Computed values

crystal; space group; case; expt.; method; remark; cell volume per atom [Å^3/atom]
SrMnZnSb; P4/nmm; -; -; MACE-MPA-0 (machine-learned potential); "not the ground state; doubtful: it relaxed to a cell whose proportions differ from the given one's by over 8%"; 25.6
Li2PbMnCl6; P-1; spins parallel; -; LDA; -; 22.3
In3Au2P5; P4/mmm; -; -; PBEsol; -; 20.3
CaSc2O4; Fd-3m; -; CaSc2O4 (Pnma): volume 11.80 Å³/atom (diffraction); HSE06; -; 13.3
Ti3Ni2Cu; P-3m1; -; -; EAM (force field); -; 14.3
Hf2GaC; R3m; at 2 GPa; -; SCAN+rVV10; -; 15.6
Mn3FeRu12; Im-3m; -; -; MACE-MPA-0 (machine-learned potential); -; 13.5
β-Bi2O3; -; -; volume 16.91 Å³/atom (diffraction); r2SCAN; -; 17.3
MnNi5Ga4; P4/mmm; at 10 GPa; -; r2SCAN; -; 11.4
Ca2AuP; Cmcm; -; -; PET-MAD-S 1.6 (machine-learned potential); -; 26.3
Ti2NbWCo4Al4; Cm; -; -; PBEsol; -; 13.3
RbLiH2Br2Cl2; C2; +2.4% uniaxial strain along [010]; -; PBEsol; -; 25.0
SrPd2CdAl; I-4m2; -; -; r2SCAN; -; 21.6
CdSn4Se5; I4/mmm; -; -; PET-OMat-S (machine-learned potential); -; 27.1
MgAl2GeO6; R3; -; -; r2SCAN; -; 9.0
Ge2BiO3; C2/m; -; -; LDA; -; 16.3